Calculated properties

Within PBEsol+SOC, a freestanding sheet of ScSbTe3 is found to have a calculated band gap of 0.57 eV.

Within LDA, a sheet of MnCl3 (on the lattice of TiCl3) (remark: doubtful) is found to have a work function of 6.55 eV.

Within vdW-DF, TaNbMo2Al12 (Pmmm, orthorhombic) (-3.6% [100] uniaxial strain) is found to have a calculated band gap of 0.00 eV.

Within optB88-vdW, cubic perovskite YAlO3 is found to have a volume of 10.3 Å³/atom. In experiments on YAlO3 (P63/mmc), the volume is 12.34 Å³/atom (diffraction).

WMo2Si6 (C222, orthorhombic) (-2.4% [001] uniaxial strain) was studied in PBEsol, where its volume equals 13.1 Å³/atom.

Sr2CuSbO6 (Fm-3m, cubic) (-1% [001] uniaxial strain) was studied in MACE-MPA-0 (machine-learned potential), where its volume equals 12.8 Å³/atom.

Within PBEsol, Mg3Zn2S5 (Immm) is found to have a density of 3.605 g/cm³, a mean distance to the nearest neighbour of 2.530 Å, a lattice constant a of 3.620 Å, a lattice constant b of 5.123 Å, a lattice constant c of 18.08 Å and a mean distance from the S site to its 6 nearest neighbours of 2.560 Å.

RuCoSi2 (P4/mmm, tetragonal) (-1.5% (001) biaxial strain) was studied in SevenNet-l3i5 (machine-learned potential), where its volume equals 12.0 Å³/atom.

Within WC, Ca2FeTaO6 (P4/mmm, tetragonal) (remark: doubtful) is found to have a largest spin moment on one atom of 2.735 μB.

Within PBEsol, Li2IrIn (F-43m, cubic) is found to have a mean distance to the nearest neighbour of 2.701 Å, a lattice constant a of 6.239 Å and a mean distance from the In site to its 8 nearest neighbours of 2.701 Å.

Within r2SCAN, CuP2 (P21/c) is found to have a lowest optical phonon at the zone centre (negative if imaginary) of 88.47 cm⁻¹.

wurtzite BP (P63mc) (at 2.5 GPa) was studied in r2SCAN (remark: without LO-TO splitting), where its top optical phonon equals 827 cm-1. In the lab, BP (zinc blende, F-43m) at ambient pressure shows a highest zone-centre phonon of 794 cm⁻¹ (300 K, Raman scattering).

Within rSCAN, ordered Sn0.25Si0.25Ge0.5 (P3m1, trigonal) is found to have a density of states within about 0.2 eV of the Fermi level of 0.025 states/eV per atom.

Na2Si2O5 (Ccc2, orthorhombic) (+1% (001) biaxial strain) was studied in MACE-MPA-0 (machine-learned potential), where its energy relative to the unstrained cell equals 1.292 meV/atom and its mean in-plane stress, positive in tension equals 1.421 GPa.

Within PBEsol, K2TaBiO6 (Pm) (on the lattice of K2TaNbO6) is found to have a density of states within about 0.2 eV of the Fermi level of 0.115 states/eV per atom.

Within PBEsol, In7P5As2 (R3m) (+1.2% uniaxial strain along [0001]) is found to have a volume of 26.4 Å³/atom.